* TiAlLaO<sub>5</sub> (C2/c): r2SCAN V/N 13 A^3/atom
* TiBaSe<sub>3</sub> (P6<sub>3</sub>/mmc), uniaxial strain ∥ [0001]: +2%: rMS-RPBEl calculated band gap 0.0 eV [lab value: unstrained TiBaSe3 (P63/mmc): band gap 0.2 eV (polarised FTIR transmission)]
* Ga<sub>8</sub>P<sub>3</sub>Sb<sub>5</sub> (P3m1): PET-OMAD-S (machine-learned potential) min. optical phonon freq. at Γ (imag. as negative) 24.09 1/cm
* Sn<sub>2</sub>SSe<sub>3</sub> (Cm), Cm-ordered, unlike-pair fraction 50%: r2SCAN+D3(BJ) calculated band gap 1.8 eV
* AuMo<sub>2</sub> (I4/mmm): mBEEF V/N 16 A^3/atom
* Ta3N5 (Cmcm): PBEsol calculated band gap 1.1 eV
* Al<sub>5</sub>In<sub>2</sub>P<sub>5</sub>Sb<sub>2</sub> (R3m), +3% strain along [11-20], no Poisson relaxation: HSE06 calculated lowest direct band-gap energy E<sub>dir</sub> 0.989 eV, ΔE vs. the undeformed cell 8.392 meV/atom, σ (uniaxial, tension positive) 3.649 GPa
* Pb<sub>7</sub>S<sub>2</sub>Se<sub>2</sub>Te<sub>3</sub> (R-3m): r2SCAN formation energy per atom -0.6 eV per atom
* In<sub>4</sub>AgCu<sub>3</sub>Hf<sub>4</sub>Mg<sub>4</sub> (P-43m): r2SCAN (remark: doubtful) DOS within ~0.4 eV of E<sub>F</sub> 0.394 states/eV per atom
* Ga<sub>2</sub>TeSe (P6<sub>3</sub>mc), (0001) in-plane biaxial strain of +1.6%, no out-of-plane cell relaxation: PET-OMat-S+D3(BJ) (machine-learned potential) (remark: without LO-TO splitting) top zone-centre optical mode 280 1/cm
* VLuPO (Pmma): HSE06 magnetic moment per atom 0.0 μB/atom
* D019 Fe<sub>3</sub>Ge (P6<sub>3</sub>/mmc), +2.4% strain along [0001], no Poisson relaxation: r2SCAN-L calculated band gap 0.0 eV
* GaIr (Pnma): SCAN (remark: doubtful: it includes the strain energy of another functional's geometry) formation energy per atom -0.3 eV per atom [lab value: GaIr (Pm-3m): formation enthalpy -86.6 kJ/mol (give or take 0.019, by direct synthesis calorimetry)]
* AgCo<sub>7</sub> (Fmm2): PBEsol formation energy per atom 0.2 eV per atom
* Ni<sub>6</sub>CoPt (Pmm2): MACE-MPA-0 (machine-learned potential) formation energy per atom 0.0 eV per atom
* Ti4Ru8SnGe3 (Pm-3m): r2SCAN V/N 14 A^3/atom